Calculated properties

When corundum-type V2O3 is calculated with HSE, the HSE06 Young's modulus is 257 GPa, the shear modulus (HSE06) is 98 GPa and the bulk modulus (K) is 226.8 GPa. Experimentally, it has a shear modulus of 81.2 GPa (α-Al2O3 type (trigonal), single crystal, 298 K, Hill average, ultrasonic pulse) and a bulk modulus of 171 GPa (karelianite, isothermal, pressure derivative assumed 4, high-pressure XRD).

We ran HSE on Y2VO5 in Pnma and found that its HSE06 Young's modulus is 188 GPa, its modulus of rigidity is 73.5 GPa and its K_HSE06 is 141 GPa.

We ran HSE on KBi5S8 in C2/m and found that its HSE06 Young's modulus is 26 GPa, its modulus of rigidity is 10 GPa, its bulk modulus (K) is 29 GPa, its G_min is 2.4 GPa and its ν_min is -0.405.

We ran HSE on ScAsO3 in Pnma and found that its HSE06 Young's modulus is 184 GPa, its modulus of rigidity is 72 GPa, its bulk modulus (K) is 135 GPa, its G_min is 52.8 GPa and its ratio of minimum linear compressibility to volume compressibility is 20.8 %.

We ran HSE on CuMn2V3(PO4)6 in P1 and found that its HSE06 Young's modulus is 120 GPa, its modulus of rigidity is 44.5 GPa and its K_HSE06 is 133 GPa.

When Ti2Si2O7 in C2/m is calculated with HSE, the HSE06 Young's modulus is 198 GPa, the modulus of rigidity is 75.1 GPa, the K_HSE06 is 179 GPa and the polycrystalline Poisson's ratio is 0.316.

When Li2MnV3O8 in R3 is calculated with HSE, the HSE06 Young's modulus is 139 GPa, the modulus of rigidity is 52.7 GPa and the K_HSE06 is 125 GPa.

When CdZr(PO4)2 in C2/m is calculated with HSE, the HSE06 Young's modulus is 96 GPa, the modulus of rigidity is 39 GPa, the bulk modulus (K) is 58 GPa, the G_min is 19.7 GPa and the theoretical lower limit of the thermal conductivity is 1.124 W/m-K.

When Cu2Sc2O5 in Pna2_1 is calculated with HSE, the HSE06 Young's modulus is 191 GPa, the shear modulus (HSE06) is 74 GPa, the K_HSE06 is 157 GPa and the specific modulus is 39.1 GPa cm³/g.

We ran HSE on YBO3 in R-3c and found that its HSE06 Young's modulus is 161 GPa, its modulus of rigidity is 61 GPa, its bulk modulus (K) is 146 GPa, its G_min is 42.0 GPa and its ratio of minimum linear compressibility to volume compressibility is 20.8 %. Measurements on YBO3 (monoclinic pseudo-vaterite, C2/c) find a bulk modulus of 164 GPa (high-pressure powder XRD).

When CoAl2O4 spinel is calculated with HSE, the HSE06 Young's modulus is 263 GPa, the shear modulus (HSE06) is 102 GPa and the bulk modulus (K) is 212.4 GPa. When it is measured, the Young's modulus is 285 GPa (ceramic, 298 K, extrapolated to zero porosity).

When LiCaAs in Pnma is calculated with HSE, the HSE06 Young's modulus is 85 GPa, the modulus of rigidity is 35.9 GPa, the K_HSE06 is 45 GPa and the polycrystalline Poisson's ratio is 0.187.

When ZnMnTi2O6 in R3 is calculated with HSE, the HSE06 Young's modulus is 172 GPa, the modulus of rigidity is 63.9 GPa and the K_HSE06 is 182 GPa.

We ran HSE on FeSbO4 in I4_1md and found that its HSE06 Young's modulus is 274 GPa, its modulus of rigidity is 106.8 GPa and its K_HSE06 is 210 GPa.

We ran HSE on K2Ag4S3 in C2/m and found that its HSE06 Young's modulus is 36 GPa, its modulus of rigidity is 14 GPa, its bulk modulus (K) is 34 GPa, its G_min is 8.7 GPa and its ratio of minimum linear compressibility to volume compressibility is 23.5 %.

When NiVO4 in C2/m is calculated with HSE, the HSE06 Young's modulus is 170 GPa, the shear modulus (HSE06) is 66 GPa and the bulk modulus (K) is 130.8 GPa.